Calculations on PtPdAuGa (P4mm) with hybrid DFT (HSE06) yield a θD from the mean sound velocity of 239.2 K.
Calculations on AlMo3 (Fm-3m) with DFT (r2SCAN) yield a single-crystal elastic constant C44 of 111.6 GPa, a Poisson's ratio (Voigt–Reuss–Hill average) of 0.363, a polycrystalline longitudinal sound velocity of 6.123 km s⁻¹, a S-wave velocity of the polycrystalline material of 2.836 km s⁻¹ and a θD from the mean sound velocity of 382.7 K.
With DFT (PBEsol), we obtain for NiO6Sc2V (P21/c) (remark: doubtful) a theoretical bandgap energy of 0.00 eV.
Calculations on S3SnSr (Pm-3m) with HSE12s yield a theoretical bandgap energy of 0.00 eV.
Calculations on Au2PdTa3 (P4/mmm) with MACE-MPA-0 (machine-learned potential) yield an incompressibility of 213 GPa.
Calculations on Al2AsIn4N5 (P3m1) with hybrid DFT (HSE06) yield a theoretical bandgap energy of 0.00 eV.
With SevenNet-l3i5 (machine-learned potential), we obtain for Cr8Pt (I4/mmm) (fixed V8Pt cell) a single-crystal elastic constant C44 of 32.06 GPa, a Poisson's ratio (Voigt–Reuss–Hill average) of 0.385, a polycrystalline longitudinal sound velocity of 4.366 km s⁻¹, a S-wave velocity of the polycrystalline material of 1.888 km s⁻¹ and a θD from the mean sound velocity of 264.4 K.
Calculations on Au3Pt4Sn (I4/mmm) with MACE-MPA-0 (machine-learned potential) yield an arithmetic mean of the Voigt and Reuss shear moduli of 36.05 GPa, an E_VRH of 101.1 GPa, a single-crystal elastic constant C11 of 208.8 GPa, a single-crystal elastic constant C12 of 149.3 GPa, a single-crystal elastic constant C13 of 157.5 GPa and a single-crystal elastic constant C33 of 198.6 GPa.
With DFT (r2SCAN), we obtain for CGeV3 (Cmcm) a theoretical bandgap energy of 0.00 eV.
Calculations on MnAl (manganese aluminum) (Pm-3m) (uniaxial strain ∥ [111]: -0.75%) with PBEsol+SOC yield a D(E) averaged from about 0.2 eV below to about 0.2 eV above EF of 1.051 states/eV per atom, a maximum spin magnetic moment on a single atom of 1.844 Bohr magnetons and a magnitude of the largest atomic orbital magnetic moment of 0.036 Bohr magnetons. As measured, unstrained MnAl (τ, P4/mmm) has an ordered moment of 1.94 μB (for Mn).
With DFT (PBEsol), we obtain for V3Nb3Ge2Si (P-62m) (at 10 GPa) a theoretical bandgap energy of 0.00 eV.
With HLE17, we obtain for Cs2PdS2 (Immm) (on the lattice of Cs2PdSe2) an electron effective mass m* of 1.66 m0.
With DFT (PBEsol), we obtain for ordered Ga0.8Al0.2As0.4Sb0.6 (Imm2) (remark: without LO-TO splitting) a highest phonon wavenumber at q = 0 (without LO–TO splitting) of 338 cm^-1.
Calculations on GeMn3 (Pm-3m) with DFT (r2SCAN) yield a D(E) averaged from about 0.2 eV below to about 0.2 eV above EF of 0.609 states/eV per atom, an average vF of 2.721 10⁵ m/s, a DOS spin polarization near EF of -38.43 % and a maximum spin magnetic moment on a single atom of 3.098 Bohr magnetons. As measured, GeMn3 (P63/mmc) has an ordered moment of 2.5 μB (for Mn, roughly, at 100 K, by neutron diffraction, on a powder).
With PET-OMAD-S+D3(BJ) (machine-learned potential), we obtain for InSSbSe2 (P3m1) (uniaxial strain ∥ [11-20]: -0.5%) an energy relative to the unstrained structure of 0.130 meV per atom and an axial stress under uniaxial loading (tensile positive) of -0.374 GPa.
With hybrid DFT (HSE06), we obtain for ordered Mg0.25Hg0.5Zn0.25Te (R3m) a theoretical minimum vertical band gap of 0.931 eV.